At the DFT (r2SCAN) level, SmCoGa₂ (space group #65) shows a formation energy from the elements of -0.54 eV per atom.
At the HSEsol level, BaAg₂O₂ (space group #141) shows a formation energy from the elements of -1.17 eV per atom.
At the DFT (r2SCAN) level, CoIr₂Te₆ (space group #12) shows a formation energy from the elements of -0.25 eV per atom.
According to r²SCAN+U, CrV₂O₅ (space group #9) has a formation energy from the elements of -2.47 eV per atom.
At the DFT (r2SCAN) level, Ba₈SrAu₄RuO₁₆ (space group #8) shows a formation energy from the elements of -1.91 eV per atom.
At the DFT (r2SCAN) level, W₂B (space group #63) shows a formation energy from the elements of -0.24 eV per atom. In experiments on W2B (tetragonal, I4/mcm), the formation enthalpy is -66.9 kJ/mol, or -0.231 eV/atom (298 K).
At the DFT (r2SCAN) level, Li₁₂Pa₃MoSe₁₆ (space group #1) shows a formation energy from the elements of -1.37 eV per atom.
According to DFT (r2SCAN), Y3Au7Si4 (space group C2/m) has a formation energy from the elements of -0.63 eV per atom.
At the DFT-PBEsol level, Hf₂S (space group #194) shows a formation energy from the elements of -1.11 eV per atom.
According to r²SCAN0, orthorhombic YF₃ has a formation energy from the elements of -4.61 eV per atom. In the lab, YF3 (Pnma) shows a formation enthalpy of -1718 kJ/mol (298.15 K, calorimetry).
At the r²SCAN+rVV10 level, Al₂Te₃ (space group #9) shows a formation energy from the elements of -0.52 eV per atom. Measurements on Al2Te3 (phase not stated) find a formation enthalpy of -78 kcal/mol, or -0.676 eV/atom (298 K, combustion microbomb calorimetry).
According to hybrid DFT (HSE06), LiNb₂O₅ (space group #63) has a formation energy from the elements of -2.62 eV per atom.
At the r²SCAN+rVV10 level, Zn₃PI₂Br (space group #6) shows a formation energy from the elements of -0.60 eV per atom.
At the hybrid DFT (HSE06) level, Ca₄NF₅ (space group #71) shows a formation energy from the elements of -3.24 eV per atom.
According to r²SCAN+rVV10, K2Pb2Ge2O7 (space group P-3) has a formation energy from the elements of -1.80 eV per atom.
According to r²SCAN+rVV10, Mn₂RhTe₆ (space group #12) has a formation energy from the elements of -0.41 eV per atom.